DFT results

Q: What does PBE0 give for c-BP (-2.4% biaxial strain parallel to (001))?
A: The calculated minimum direct energy gap is 4.942 eV.
When BP (F-43m) is measured, the smallest direct gap is 4.25 eV (film, photo- and electroreflectance).

Task: estimate the PBE0@PBE result for F1 La1 S1 (space group P4/nmm) (-1.5% biaxial strain parallel to (001)).
Answer: calculated minimum direct energy gap 3.027 eV
In experiments on unstrained F1 La1 S1 (tetragonal, PbFCl type, P4/nmm), the optical gap is 3.0 eV (diffuse reflectance).

Task: estimate the HSE06+D3(BJ) result for InN (indium nitride) (P = 10 GPa).
Answer: calculated minimum direct energy gap 1.007 eV
Experiment gives InN (P63mc) at ambient pressure a band gap of 0.7 eV (300 K, direct).

Task: estimate the DFT-PBEsol result for InP (indium phosphide) ([111] axis strained uniaxially by -1%).
Answer: calculated minimum direct energy gap 0.529 eV
When unstrained InP (F-43m) is measured, the band gap is 1.34 eV (298 K).

Q: What does DFT-PBE give for rock-salt MgS (space group Fm-3m) (-3% uniaxial strain along [110])?
A: The calculated minimum direct energy gap is 3.578 eV.

Q: What does DFT (LDA) give for α-AgGaO2 (space group R-3m)?
A: The calculated minimum direct energy gap is 1.880 eV.
In the lab, AgGaO2 (Pna21) shows a band gap of 2.2 eV (powder).

Q: What does GFN1-xTB (tight binding) give for InB3N4 (space group P-43m) (+0.75% biaxial strain in the (001) plane)?
A: The calculated minimum direct energy gap is 3.795 eV.

Q: What does SCAN give for Ca2 Cl1 P1 (space group R-3m)?
A: The calculated minimum direct energy gap is 2.027 eV.